{"compound": "Lu3BiMo2O12", "space_group": "P2/c", "system": "temperature: 300", "method": "Boltzmann equation in PET-MAD, on a structure that the potential relaxed and DFT didn't", "mean lattice thermal conductivity at 300 K by the Boltzmann equation in a learned potential [W/(m K)]": 2.57, "mean lattice thermal conductivity with one isotope of each element at 300 K by the Boltzmann equation in a learned potential [W/(m K)]": 2.57, "mean width of the phonons, as a share of their frequency, at 300 K by the Boltzmann equation in a learned potential [%]": 3.25, "share of the lattice thermal conductivity that is tunnelling between modes at 300 K by the Boltzmann equation in a learned potential [%]": 19.40, "share of the heat-carrying phonons' scattering that is by four-phonon collisions at 300 K by the Boltzmann equation in a learned potential [%]": 5.6, "free path beyond which half of the heat is carried at 300 K by the Boltzmann equation in a learned potential [nm]": 30.0}
{"compound": "BN", "space_group": "P63mc", "system": "temperature: 300, grain: 20", "method": "Boltzmann equation in PET-MAD, on a structure that the potential relaxed and DFT didn't", "mean lattice thermal conductivity at 300 K by the Boltzmann equation in a learned potential [W/(m K)]": 83.26, "lattice thermal conductivity in its best direction at 300 K by the Boltzmann equation in a learned potential [W/(m K)]": 156.73, "lattice thermal conductivity in its worst direction at 300 K by the Boltzmann equation in a learned potential [W/(m K)]": 46.53, "ratio of the best direction's lattice thermal conductivity to the worst's at 300 K by the Boltzmann equation in a learned potential": 3.37, "mean lattice thermal conductivity with one isotope of each element at 300 K by the Boltzmann equation in a learned potential [W/(m K)]": 88.68, "mean width of the phonons, as a share of their frequency, at 300 K by the Boltzmann equation in a learned potential [%]": 0.27, "expt.": "BN (cubic, F-43m): thermal conductivity = 6 W/(cm K), or 600 W/(m K) (300 K)"}
{"compound": "HgIn2Te4", "space_group": "I-4", "system": "temperature: 300", "method": "Boltzmann equation in PET-MAD, on a structure that the potential relaxed and DFT didn't", "mean lattice thermal conductivity at 300 K by the Boltzmann equation in a learned potential [W/(m K)]": 1.64, "lattice thermal conductivity in its best direction at 300 K by the Boltzmann equation in a learned potential [W/(m K)]": 1.66, "lattice thermal conductivity in its worst direction at 300 K by the Boltzmann equation in a learned potential [W/(m K)]": 1.62, "ratio of the best direction's lattice thermal conductivity to the worst's at 300 K by the Boltzmann equation in a learned potential": 1.02, "mean lattice thermal conductivity with one isotope of each element at 300 K by the Boltzmann equation in a learned potential [W/(m K)]": 1.65, "mean width of the phonons, as a share of their frequency, at 300 K by the Boltzmann equation in a learned potential [%]": 1.50}
{"compound": "Pd3SnO8", "space_group": "P21/c", "system": "temperature: 300", "method": "Boltzmann equation in PET-MAD, on a structure that the potential relaxed and DFT didn't", "mean lattice thermal conductivity at 300 K by the Boltzmann equation in a learned potential [W/(m K)]": 16.79, "lattice thermal conductivity in its best direction at 300 K by the Boltzmann equation in a learned potential [W/(m K)]": 19.10, "lattice thermal conductivity in its worst direction at 300 K by the Boltzmann equation in a learned potential [W/(m K)]": 14.04, "ratio of the best direction's lattice thermal conductivity to the worst's at 300 K by the Boltzmann equation in a learned potential": 1.36, "mean lattice thermal conductivity with one isotope of each element at 300 K by the Boltzmann equation in a learned potential [W/(m K)]": 17.13, "mean width of the phonons, as a share of their frequency, at 300 K by the Boltzmann equation in a learned potential [%]": 0.77}
{"compound": "Nd3Mn5O14", "space_group": "Cm", "system": "temperature: 300", "method": "Boltzmann equation in PET-OMat, on a structure that the potential relaxed and DFT didn't", "mean lattice thermal conductivity at 300 K by the Boltzmann equation in a learned potential [W/(m K)]": 1.84, "lattice thermal conductivity in its best direction at 300 K by the Boltzmann equation in a learned potential [W/(m K)]": 2.53, "lattice thermal conductivity in its worst direction at 300 K by the Boltzmann equation in a learned potential [W/(m K)]": 1.41, "ratio of the best direction's lattice thermal conductivity to the worst's at 300 K by the Boltzmann equation in a learned potential": 1.79, "mean lattice thermal conductivity with one isotope of each element at 300 K by the Boltzmann equation in a learned potential [W/(m K)]": 1.85, "mean width of the phonons, as a share of their frequency, at 300 K by the Boltzmann equation in a learned potential [%]": 5.22}
{"compound": "Y4Ni3ZrO14", "space_group": "R-3m", "system": "temperature: 300, grain: 50", "method": "Boltzmann equation in PET-MAD, on a structure that the potential relaxed and DFT didn't", "mean lattice thermal conductivity at 300 K by the Boltzmann equation in a learned potential [W/(m K)]": 3.67, "lattice thermal conductivity in its best direction at 300 K by the Boltzmann equation in a learned potential [W/(m K)]": 3.89, "lattice thermal conductivity in its worst direction at 300 K by the Boltzmann equation in a learned potential [W/(m K)]": 3.56, "ratio of the best direction's lattice thermal conductivity to the worst's at 300 K by the Boltzmann equation in a learned potential": 1.09, "mean lattice thermal conductivity with one isotope of each element at 300 K by the Boltzmann equation in a learned potential [W/(m K)]": 3.68, "mean width of the phonons, as a share of their frequency, at 300 K by the Boltzmann equation in a learned potential [%]": 3.46}
{"compound": "Sc4C3", "space_group": "I-43d", "system": "temperature: 300", "method": "Boltzmann equation in PET-MAD, on a structure that the potential relaxed and DFT didn't", "mean lattice thermal conductivity at 300 K by the Boltzmann equation in a learned potential [W/(m K)]": 11.06, "lattice thermal conductivity in its best direction at 300 K by the Boltzmann equation in a learned potential [W/(m K)]": 11.06, "lattice thermal conductivity in its worst direction at 300 K by the Boltzmann equation in a learned potential [W/(m K)]": 11.06, "ratio of the best direction's lattice thermal conductivity to the worst's at 300 K by the Boltzmann equation in a learned potential": 1.00, "mean lattice thermal conductivity with one isotope of each element at 300 K by the Boltzmann equation in a learned potential [W/(m K)]": 11.07, "mean width of the phonons, as a share of their frequency, at 300 K by the Boltzmann equation in a learned potential [%]": 0.98}
{"compound": "Ba3Lu4O9", "space_group": "R3", "system": "temperature: 300", "method": "Boltzmann equation in PET-MAD, on a structure that the potential relaxed and DFT didn't", "mean lattice thermal conductivity at 300 K by the Boltzmann equation in a learned potential [W/(m K)]": 1.67, "mean lattice thermal conductivity with one isotope of each element at 300 K by the Boltzmann equation in a learned potential [W/(m K)]": 1.68, "mean width of the phonons, as a share of their frequency, at 300 K by the Boltzmann equation in a learned potential [%]": 5.93, "share of the lattice thermal conductivity that is tunnelling between modes at 300 K by the Boltzmann equation in a learned potential [%]": 28.70, "share of the heat-carrying phonons' scattering that is by four-phonon collisions at 300 K by the Boltzmann equation in a learned potential [%]": 7.3, "free path beyond which half of the heat is carried at 300 K by the Boltzmann equation in a learned potential [nm]": 10.6}
{"compound": "CrBO3", "space_group": "R-3c", "system": "temperature: 300", "method": "Boltzmann equation in PET-OMat, on a structure that the potential relaxed and DFT didn't", "mean lattice thermal conductivity at 300 K by the Boltzmann equation in a learned potential [W/(m K)]": 49.17, "lattice thermal conductivity in its best direction at 300 K by the Boltzmann equation in a learned potential [W/(m K)]": 49.57, "lattice thermal conductivity in its worst direction at 300 K by the Boltzmann equation in a learned potential [W/(m K)]": 48.39, "ratio of the best direction's lattice thermal conductivity to the worst's at 300 K by the Boltzmann equation in a learned potential": 1.02, "mean lattice thermal conductivity with one isotope of each element at 300 K by the Boltzmann equation in a learned potential [W/(m K)]": 50.26, "mean width of the phonons, as a share of their frequency, at 300 K by the Boltzmann equation in a learned potential [%]": 0.51}
{"compound": "BaDyAgTe3", "space_group": "Cmcm", "system": "temperature: 300", "method": "Boltzmann equation in PET-OMat, on a structure that the potential relaxed and DFT didn't", "mean lattice thermal conductivity at 300 K by the Boltzmann equation in a learned potential [W/(m K)]": 0.84, "lattice thermal conductivity in its best direction at 300 K by the Boltzmann equation in a learned potential [W/(m K)]": 1.21, "lattice thermal conductivity in its worst direction at 300 K by the Boltzmann equation in a learned potential [W/(m K)]": 0.56, "ratio of the best direction's lattice thermal conductivity to the worst's at 300 K by the Boltzmann equation in a learned potential": 2.18, "mean lattice thermal conductivity with one isotope of each element at 300 K by the Boltzmann equation in a learned potential [W/(m K)]": 0.84, "mean width of the phonons, as a share of their frequency, at 300 K by the Boltzmann equation in a learned potential [%]": 3.40}
{"compound": "TaV2PO10", "space_group": "P4/n", "system": "temperature: 300", "method": "Boltzmann equation in PET-MAD, on a structure that the potential relaxed and DFT didn't", "mean lattice thermal conductivity at 300 K by the Boltzmann equation in a learned potential [W/(m K)]": 4.86, "lattice thermal conductivity in its best direction at 300 K by the Boltzmann equation in a learned potential [W/(m K)]": 6.29, "lattice thermal conductivity in its worst direction at 300 K by the Boltzmann equation in a learned potential [W/(m K)]": 1.99, "ratio of the best direction's lattice thermal conductivity to the worst's at 300 K by the Boltzmann equation in a learned potential": 3.16, "mean lattice thermal conductivity with one isotope of each element at 300 K by the Boltzmann equation in a learned potential [W/(m K)]": 4.86, "mean width of the phonons, as a share of their frequency, at 300 K by the Boltzmann equation in a learned potential [%]": 2.63}
{"compound": "LiCu2VSe4", "space_group": "P-42m", "system": "temperature: 300", "method": "Boltzmann equation in PET-MAD, on a structure that the potential relaxed and DFT didn't", "mean lattice thermal conductivity at 300 K by the Boltzmann equation in a learned potential [W/(m K)]": 5.43, "lattice thermal conductivity in its best direction at 300 K by the Boltzmann equation in a learned potential [W/(m K)]": 7.07, "lattice thermal conductivity in its worst direction at 300 K by the Boltzmann equation in a learned potential [W/(m K)]": 2.16, "ratio of the best direction's lattice thermal conductivity to the worst's at 300 K by the Boltzmann equation in a learned potential": 3.27, "mean lattice thermal conductivity with one isotope of each element at 300 K by the Boltzmann equation in a learned potential [W/(m K)]": 5.53, "mean width of the phonons, as a share of their frequency, at 300 K by the Boltzmann equation in a learned potential [%]": 2.00}
{"compound": "ordered In0.25Ga0.75As", "space_group": "P-43m", "system": "temperature: 300", "method": "Boltzmann equation in PET-MAD, on a structure that the potential relaxed and DFT didn't", "mean lattice thermal conductivity at 300 K by the Boltzmann equation in a learned potential [W/(m K)]": 21.04, "lattice thermal conductivity in its best direction at 300 K by the Boltzmann equation in a learned potential [W/(m K)]": 21.04, "lattice thermal conductivity in its worst direction at 300 K by the Boltzmann equation in a learned potential [W/(m K)]": 21.04, "ratio of the best direction's lattice thermal conductivity to the worst's at 300 K by the Boltzmann equation in a learned potential": 1.00, "mean lattice thermal conductivity with one isotope of each element at 300 K by the Boltzmann equation in a learned potential [W/(m K)]": 21.23, "mean width of the phonons, as a share of their frequency, at 300 K by the Boltzmann equation in a learned potential [%]": 0.65}
{"compound": "LuMoO3", "space_group": "R3c", "system": "temperature: 300", "method": "Boltzmann equation in PET-OMat, on a structure that the potential relaxed and DFT didn't", "mean lattice thermal conductivity at 300 K by the Boltzmann equation in a learned potential [W/(m K)]": 17.56, "lattice thermal conductivity in its best direction at 300 K by the Boltzmann equation in a learned potential [W/(m K)]": 18.25, "lattice thermal conductivity in its worst direction at 300 K by the Boltzmann equation in a learned potential [W/(m K)]": 17.21, "ratio of the best direction's lattice thermal conductivity to the worst's at 300 K by the Boltzmann equation in a learned potential": 1.06, "mean lattice thermal conductivity with one isotope of each element at 300 K by the Boltzmann equation in a learned potential [W/(m K)]": 17.80, "mean width of the phonons, as a share of their frequency, at 300 K by the Boltzmann equation in a learned potential [%]": 1.40}
{"compound": "MgZn2S3", "space_group": "Imm2", "system": "temperature: 300", "method": "Boltzmann equation in PET-MAD, on a structure that the potential relaxed and DFT didn't", "mean lattice thermal conductivity at 300 K by the Boltzmann equation in a learned potential [W/(m K)]": 19.12, "lattice thermal conductivity in its best direction at 300 K by the Boltzmann equation in a learned potential [W/(m K)]": 20.66, "lattice thermal conductivity in its worst direction at 300 K by the Boltzmann equation in a learned potential [W/(m K)]": 16.95, "ratio of the best direction's lattice thermal conductivity to the worst's at 300 K by the Boltzmann equation in a learned potential": 1.22, "mean lattice thermal conductivity with one isotope of each element at 300 K by the Boltzmann equation in a learned potential [W/(m K)]": 19.84, "mean width of the phonons, as a share of their frequency, at 300 K by the Boltzmann equation in a learned potential [%]": 1.20}
{"compound": "VO2", "space_group": "Pnma", "system": "temperature: 300", "method": "Boltzmann equation in PET-OMat, on a structure that the potential relaxed and DFT didn't", "mean lattice thermal conductivity at 300 K by the Boltzmann equation in a learned potential [W/(m K)]": 10.95, "lattice thermal conductivity in its best direction at 300 K by the Boltzmann equation in a learned potential [W/(m K)]": 15.62, "lattice thermal conductivity in its worst direction at 300 K by the Boltzmann equation in a learned potential [W/(m K)]": 8.00, "ratio of the best direction's lattice thermal conductivity to the worst's at 300 K by the Boltzmann equation in a learned potential": 1.95, "mean lattice thermal conductivity with one isotope of each element at 300 K by the Boltzmann equation in a learned potential [W/(m K)]": 10.96, "mean width of the phonons, as a share of their frequency, at 300 K by the Boltzmann equation in a learned potential [%]": 2.81, "expt.": "VO2 (P21/c): thermal conductivity = 3.5 W/(m K) (polycrystal, 99% dense, 295 K, laser flash)"}